With r²SCAN+U, we obtain for In3VO6 (Ia-3, No. 206) a net spin moment of 0.00 μ_B/atom.
Calculations on MgP2 (Pna2_1, No. 33) with diffusion Monte Carlo on cohesion (with LDA's fixed nodes, against r²SCAN) yield a DMC correction to E_coh of -0.11 eV/atom.
Calculations on BaB2S4 (Cc, No. 9) with diffusion Monte Carlo on cohesion (with LDA's fixed nodes, against r²SCAN) yield a DMC correction to E_coh of -0.04 eV/atom.
Calculations on K2PO3F (Pnma) with r²SCAN yield a density of 2.59 g cm⁻³, a signed distance to the hull of all other phases (positive above) of -17 meV atom⁻¹ and a cohesive energy of 4.68 eV/atom.
Calculations on the (10-10) surface of Mn2Al5 (P63/mmc) with r²SCAN yield a surface energy per unit area of 1.60 J/m².
Calculations on FeNi3Al2 (P-3m1, No. 164) with r²SCAN yield a shear modulus of 51 GPa and a Young's modulus of 139 GPa.
Calculations on CoMnO3 (R-3, No. 148) with r²SCAN yield a formation enthalpy of -1.74 eV/atom.
With HSE06, we obtain for YAB (YAl3(BO3)4) (R32) a calculated E_gap of 7.37 eV. Experimentally, it has an optical gap of 7.29 eV (vacuum-ultraviolet transmission cutoff).